crystal & symmetry & case & theory & calculated band gap [eV] & lab value \\
\hline
Li3Al2GaS6 & C2 & - & PBEsol+D3 & 1.6 & - \\
ordered Al$_{0.5}$Ga$_{0.5}$B$_{5}$N$_{5}$As & P1 & - & LDA & 0.0 & - \\
SrSnP & P4/nmm & (100) surface plane, film thickness 6.5 Å & PW91 & 0.0 & bulk SrSnP (P4/nmm): band gap 0 eV (a metal, no gap) \\
germanium phosphide (GeP) & C2/m & nanosheet, 3 ML & PBEsol & 0.5 & bulk GeP (C2/m): band gap 0.9 eV \\
Cd2HgS2Te & P3m1 & (11-20) surface, 8.6 Å film & PW91 & 1.2 & - \\
rock-salt AgCl & Fm-3m & - & PBE & 0.9 & band gap 3.3 eV (face-centred cubic) \\
MgCd$_{2}$O$_{3}$ & Cm & - & HSE06@PBE & 1.9 & - \\
Ga$_{2}$Al$_{4}$As$_{3}$Sb$_{3}$ & Pm & - & HSE06 & 1.2 & - \\
SnSSe & Pm & nanosheet, 2 ML & GLLB-SC & 1.6 & SnSSe (alloy, P-3m1): band gap 1.59 eV (nanostructure, diffuse reflectance) \\
Zr$_{3}$MoC$_{4}$ & C2/m & (010) surface plane, film thickness 4.9 Å & PBEsol & 0.0 & - \\
CsCl-type LiAg & Pm-3m & (110) surface, 13.2 Å film & LDA (VWN) & 0.0 & - \\
TaMoS$_{4}$ & Pm & nanosheet, 2 ML & PBE+D3(BJ) & 0.0 & - \\